Calculations on scandium chromite (ScCrO3) in Pnma with r²SCAN yield a ρ of 4.85 g cm⁻³, an E_hull (compound itself excluded from the hull) of 22 meV per atom and a cohesive energy Ec of 6.34 eV per atom. Measurements on MoF3 (R-3c) find an ordered moment of 3 μB (distorted ReO3 type, for Mo). Calculations on molybdenum(III) fluoride (MoF3) in R-3c with r²SCAN+U yield a maximum local magnetic moment of 1.75 Bohr magnetons, a μ_0M_s of 0.00 T and a ferromagnetic stabilization energy relative to the lowest competing magnetic order of -12 meV per magnetic atom. With r²SCAN, we obtain for Rb2TlAl3F12 in R-3m (no spin) a ΔEf of -3.5 eV per atom. With GGA-PBE, we obtain for caesium cadmium triiodide (CsCdI3) in P6_3/mmc a ΔEf of -1.0 eV per atom. Calculations on KCdP in P-6m2 with r²SCAN yield an ε∞ (r2SCAN) of 8.13. With r²SCAN, we obtain for CsBeSbF6 in P2_1 a ρ of 3.77 g cm⁻³ and a cohesive energy Ec of 4.35 eV per atom. In the lab, Sr (Fm-3m) shows a band gap of 0 eV (a metal, no gap). Calculations on face-centered cubic strontium (no spin) with HSE yield a calculated energy gap of 0.0 eV. Calculations on ordered CuTe0.5Se1.5 in P6_3cm with r²SCAN+rVV10 yield a volume of 24 A^3/atom. With GGA-PBE, we obtain for Hf2TaVO6 in P-1 a ΔEf of -2.7 eV per atom. With r²SCAN, we obtain for K2NaNbO2(O2)2 in P2_1 a calculated energy gap of 4.2 eV. Calculations on GdScPt2 in Pnma with r²SCAN yield a volume of 21 A^3/atom. With HSE, we obtain for Cu3TaSeS3 in R3m a magnetization M of 0.0 μ_B/atom. With r²SCAN+U, we obtain for Li3Mn2In3O8 in R3m a maximum local magnetic moment of 3.96 Bohr magnetons, a μ_0M_s of 0.00 T and a ferromagnetic stabilization energy relative to the lowest competing magnetic order of -186 meV per magnetic atom. With r²SCAN+D4, we obtain for PH2F3 in P1 a volume of 12 A^3/atom. In experiments on BiMnO3 (perovskite), the density is 8.43 g/cm³ (from unit-cell volume). Calculations on orthorhombic bismuth manganese trioxide with r²SCAN yield a ρ of 8.58 g cm⁻³ and a cohesive energy Ec of 4.47 eV per atom. With r²SCAN+rVV10, we obtain for Sr2ZnSb2 in Pmma a ΔEf of -1.0 eV per atom. With r²SCAN, we obtain for Bi9O8Te3 in C2/m a ρ of 9.60 g cm⁻³, an E_hull (compound itself excluded from the hull) of 59 meV per atom, a cohesive energy Ec of 3.37 eV per atom and a DOS at EF of 0.15 per eV per atom. With GGA-PBE, we obtain for Ca2PtSn in Fm-3m a magnetization M of 0.0 μ_B/atom. With HSE, we obtain for KLiSe in Pnma a calculated direct band gap of 3.36 eV, a ρ of 2.61 g cm⁻³ and an E_hull (compound itself excluded from the hull) of 39 meV per atom. Calculations on Ga2SnBi2 in R3m with r²SCAN yield a volume of 33 A^3/atom. With HSEsol, we obtain for KAuS2 in P4/mbm a calculated energy gap of 2.0 eV. With r²SCAN, we obtain for NaLuO2 in P4/mmm a magnetization M of 0.0 μ_B/atom. Calculations on Cr2CBr2 in P-3m1 with r²SCAN+rVV10 yield a ρ of 5.61 g cm⁻³, an E_hull (compound itself excluded from the hull) of 100 meV per atom and a cohesive energy Ec of 4.14 eV per atom. Calculations on CaLaCu2O4 in I-42m with GGA-PBE yield a magnetization M of 0.0 μ_B/atom.